| Crystal | Space group | System | experimental value | Theory | Remark | Result |
|---|---|---|---|---|---|---|
| B2 TiRu | Pm-3m | - | - | PBE | - | DOS within ~0.2 eV of E<sub>F</sub> 0.257 states/eV per atom; Fermi velocity averaged over the Fermi surface 7.063 10⁵ m/s; intraband plasma frequency ω<sub>p</sub> (isotropic average) 4.747 eV; bulk resistivity × MFP, directional mean 15.35 10⁻¹⁶ Ω m² |
| ordered Mg<sub>0.5</sub>Zn<sub>0.5</sub>Sn<sub>0.5</sub>Ge<sub>0.5</sub>O<sub>3</sub> | R3, rhombohedral | - | - | SevenNet-l3i5 (machine-learned potential) | - | V/N 11 Å³/atom |
| stannite Cu2HgSnSe4 | I-42m | - | volume 24.25 Å³/atom (diffraction) | MACE-MPA-0 (machine-learned potential) | - | V/N 26 Å³/atom |
| TlGeI3 | R3m | +0.8% uniaxial strain along [0001] | - | r²SCAN | - | computed VBM–CBM gap 1.1 eV |
| TiSiC<sub>2</sub> | P6<sub>3</sub>mc, hexagonal | - | - | PBEsol | - | V/N 12 Å³/atom |
| HfZrTi2O8 | Cmm2 | +0.5% uniaxial strain along [100] | - | r²SCAN | without LO-TO splitting | highest optical phonon frequency at Γ 797 1/cm |
| ordered InGa<sub>0.5</sub>Al<sub>0.5</sub>O<sub>3</sub> | Cm, monoclinic | under biaxial strain of -2.4% in the (100) plane | - | r²SCAN | - | longest Al–neighbour distance in the first coordination sphere 1.823 Å; strain perpendicular to the (100) plane 2.602 % |
| Al<sub>2</sub>Mg<sub>3</sub>N<sub>4</sub> | C2/c, monoclinic | ε_[001] = +3%, uniaxial | - | PBE0 | - | computed minimum direct energy gap 4.463 eV |
| marcasite FeS2 | Pnnm | +1.6% uniaxial strain along [001], other dimensions held | - | LDA | - | lowest zone-centre optic mode frequency (negative when imaginary) 209.8 1/cm |
| SnHfGe<sub>2</sub>O<sub>8</sub> | Cmm2, orthorhombic | - | - | LDA | - | V/N 11 Å³/atom |
| GeTiO<sub>4</sub> | Cmmm, orthorhombic | with the lattice vectors of GeSiO<sub>4</sub> | - | HSE03 | - | computed minimum direct energy gap 2.874 eV |
| GeIn<sub>2</sub>S<sub>2</sub>Te<sub>2</sub> | R3m, rhombohedral | at 1.5 GPa | - | rVV10 | - | computed VBM–CBM gap 0.0 eV |
| Sc<sub>2</sub>RhLi | Fm-3m, cubic | - | - | PET-OMAD-S (machine-learned potential) | - | V/N 17 Å³/atom |
| VTiO<sub>4</sub> | Cmmm, orthorhombic | ε_[001] = -2%, uniaxial | - | PBE | - | lattice parameter a 6.559 Å; lattice constant b 6.618 Å; c lattice constant 2.845 Å; density ρ 4.379 g/cc; mean nearest-neighbor separation 1.921 Å; d<sub>min</sub>(O–first shell) 1.912 Å |
| ilmenite KSbO<sub>3</sub> | - | sheared by +2.25% between the [0001] and [11-20] axes | - | PBE | - | effective mass of electrons 0.45 mₑ |
| α-Fe | - | - | longitudinal speed of sound 5960 m/s (298 K, Armco iron), transverse speed of sound 3200 m/s, or 3.2 km/s, Debye temperature 470 K (α (bcc), ferromagnetic) | PET-OMat-S (machine-learned potential) | - | speed of sound (longitudinal, polycrystalline) 5.326 km/s; polycrystalline shear wave velocity 3.159 km/s; Debye temperature from elastic constants 463.0 K |
| Ta3FeAl2B | Fd-3m | - | - | PBE | - | E<sub>f</sub> -0.5 eV/atom |
| C15 Ni<sub>2</sub>Gd | - | - | - | PBEsol | - | E<sub>f</sub> -0.4 eV/atom |
| Sn3SSeTe | No. 107 | - | - | PET-OMat-S (machine-learned potential) | - | lowest zone-centre optic mode frequency (negative when imaginary) -72.74 1/cm |
| ordered CdS<sub>0.4</sub>Se<sub>0.4</sub>Te<sub>0.2</sub> | I-4m2, tetragonal | ε_[001] = -4.5%, uniaxial | - | PBEsol | - | computed VBM–CBM gap 0.5 eV |
| NaCl-type CsI | - | under biaxial strain of +3% in the (001) plane | - | MACE-MPA-0 (machine-learned potential) | - | energy difference ΔE with respect to the unstrained lattice 7.801 meV per atom; average in-plane stress (tensile positive) 0.671 GPa |
| AuTi<sub>3</sub>C | Pm-3m, cubic | with the lattice vectors of Ti<sub>3</sub>TlC | - | MACE-MPA-0 (machine-learned potential) | without LO-TO splitting | highest optical phonon frequency at Γ 365 1/cm |
| HgY<sub>2</sub>P<sub>2</sub>Br<sub>2</sub> | R3m, rhombohedral | - | - | PET-OMat-S (machine-learned potential) | without LO-TO splitting | highest optical phonon frequency at Γ 334 1/cm |
| YSbO<sub>4</sub> | I4<sub>1</sub>/amd, tetragonal | - | - | MACE-MPA-0 (machine-learned potential) | - | Voigt–Reuss–Hill shear modulus 46.64 GPa; aggregate Young's modulus Y (VRH) 123.5 GPa; elastic stiffness c11 189.7 GPa; elastic stiffness c12 55.32 GPa; elastic stiffness c13 82.26 GPa; elastic stiffness c33 253.0 GPa |